Computed values

compound  symmetry  case  expt.  functional  remark  result
Ag3VO4  P-1  +3% biaxial strain in the (001) plane  unstrained Ag3VO4 (C2/c): volume = 14.55 Å³/atom (153 K, diffraction)  r²SCAN  -  volume 14.9 Å³ per atom
rock-salt hafnium(III) nitride  Fm-3m  -2.4% biaxial strain parallel to (001), zero out-of-plane strain  -  GGA-PBE  without LO-TO splitting  highest Γ-point phonon frequency 559 1/cm
Ca3BN3  P4/mmm  -  -  HSE06@PBE  -  calculated smallest valence-to-conduction band gap at the same k-point 1.616 eV
In₄YSc₃N₈  P3m1  -  -  HSEsol  -  calculated band gap 1.87 eV
InCuO  P-42m  -  -  r²SCAN  -  ΔH_f -0.46 eV per atom
cubic perovskite caesium calcium chloride  Pm-3m  -  a = 5.396 Å (perovskite), density = 2.9 g/cm³  DFT-LDA  -  cell length a 5.249 Å; crystallographic density D_x 3.207 g cm⁻³; average nearest-neighbor distance 2.842 Å
GeBiSbTe₄  C2/m  under biaxial strain of -2.4% in the (001) plane  -  r²SCAN  doubtful: the average over energy may be far from the value at the Fermi level itself, and can even change the other way  electronic density of states near the Fermi level (within about 0.4 eV) 0.420 states/eV per atom
YSc2GaN4  I4/mmm  -2% biaxial strain in the (100) plane  -  SevenNet-l3i5 (machine-learned potential)  -  total energy per atom referenced to zero strain 13.19 meV atom⁻¹; average in-plane normal stress (+ tensile, − compressive) -9.210 GPa